DFT results

formula & symmetry & method & pressure coefficient of the highest-frequency mode [cm-1/GPa] & mode Grüneisen parameter γ of the highest optical phonon & min. Grüneisen γ (modes ≥ 50 cm-1) & bulk modulus [GPa] & experimental value \\
\hline
antifluorite diiridium phosphide & - & r2SCAN & 2.9 & 2.72 & 2.26 & 301 & bulk modulus 306 GPa (cubic anti-fluorite (CaF2-type), 300 K, synchrotron powder XRD in diamond anvil cell) \\
La3NbO7 & #63 & r2SCAN & 4.0 & 0.61 & -0.1 & 124 & - \\
BaSrMgAsP & #36 & r2SCAN+rVV10 & 9.6 & 1.36 & 0.3 & 43 & - \\
Ni2Sc2O7 & #227 & r2SCAN+U & 5.0 & 1.59 & 0.75 & 232 & - \\